DFT results

With DFT (r2SCAN), we obtain for ZnBeO2 (zinc beryllium oxide) [I-42d] (temperature: 300) a c-axis lattice thermal conductivity at 300 K from the Boltzmann transport equation with r2SCAN of 23.43 W/mK.

Calculations on Ga3Rh5O12 (gallium rhodium oxide) [P1] (temperature: 300) with DFT (r2SCAN) yield a c-axis lattice thermal conductivity at 300 K from the Boltzmann transport equation with r2SCAN of 17.79 W/mK.

Calculations on Ba4PdP2 (barium palladium phosphide) [I-42d] (temperature: 300) with r²SCAN+rVV10 yield a c-axis lattice thermal conductivity at 300 K from the Boltzmann transport equation with r2SCAN of 1.40 W/mK.

With DFT (r2SCAN), we obtain for CsAlS2 [C2/c] (temperature: 300) a c-axis lattice thermal conductivity at 300 K from the Boltzmann transport equation with r2SCAN of 0.78 W/mK.

With r²SCAN+rVV10, we obtain for Cs5SnAs2P [P21/c] (temperature: 300) a c-axis lattice thermal conductivity at 300 K from the Boltzmann transport equation with r2SCAN of 0.22 W/mK.

Calculations on Cs2BiSb (cesium bismuth antimonide) [P21/c] (temperature: 300) with r²SCAN+rVV10 yield a c-axis lattice thermal conductivity at 300 K from the Boltzmann transport equation with r2SCAN of 0.34 W/mK.

Calculations on NaBiTe2 (sodium bismuth telluride) [Fd-3m] (temperature: 300) with r²SCAN+rVV10 yield a c-axis lattice thermal conductivity at 300 K from the Boltzmann transport equation with r2SCAN of 1.19 W/mK. When NaBiTe2 (alloy, Fm-3m) is measured, the thermal conductivity is 0.64 W/(m K) (300 K).

Calculations on CsInSi7Te12 [P1] (temperature: 300) with DFT (r2SCAN) yield a c-axis lattice thermal conductivity at 300 K from the Boltzmann transport equation with r2SCAN of 0.17 W/mK.

With DFT (r2SCAN), we obtain for chalcopyrite BeSiAs2 [I-42d] (temperature: 300) a c-axis lattice thermal conductivity at 300 K from the Boltzmann transport equation with r2SCAN of 124.53 W/mK.

Calculations on Te7S2 [C2] (temperature: 300) with r²SCAN+rVV10 yield a c-axis lattice thermal conductivity at 300 K from the Boltzmann transport equation with r2SCAN of 0.65 W/mK.

With DFT (r2SCAN), we obtain for Zn2Pt2GeO8 [C2/m] (temperature: 300) a c-axis lattice thermal conductivity at 300 K from the Boltzmann transport equation with r2SCAN of 17.46 W/mK.

With DFT (r2SCAN), we obtain for Li2MgCrRe2B6P12 [Cm] (temperature: 300) a c-axis lattice thermal conductivity at 300 K from the Boltzmann transport equation with r2SCAN of 2.76 W/mK.